Simulation summary

When CuTaSe2 [P63mc, No. 186] is calculated with r2SCAN+rVV10, the total magnetic moment per atom is 0.00 μ_B/atom.
We ran r2SCAN+rVV10 on ordered CdTe0.75S0.25 [R3m, No. 160] and found that its total magnetic moment per atom is 0.00 μ_B/atom.
Experimentally, ThSiO4 (I41/amd) has a volume of 13.43 Å³/atom (diffraction). We ran r2SCAN on ThSiO4 [I41/amd] and found that its V/N is 13.5 A^3/atom.
We ran r2SCAN on a (0 0 1)-oriented SrYGe surface [I4/mmm, No. 139] and found that its work function Φ is 2.20 eV.
When cubic perovskite CsHgCl3 is calculated with HSE06, the computed bandgap energy is 0.50 eV.
We ran HSE06 on Tb4O4(O2)Cl2 [C2/m, No. 12] (remark: 4f levels left out) and found that its computed smallest direct band-gap energy Eg,dir is 5.78 eV and its bandgap calculated with spin–orbit coupling (SOC) is 5.50 eV.
When a (1 0 0)-oriented Pr3Tb3Al2Br6 surface [Fmmm, No. 69] is calculated with RPBE, the Ead of H using RPBE is -0.15 eV.
When Li2CdGeO4 [I-42m, No. 121] is calculated with QSGW, the minimum vertical gap Eg,dir in qsGW is 6.49 eV.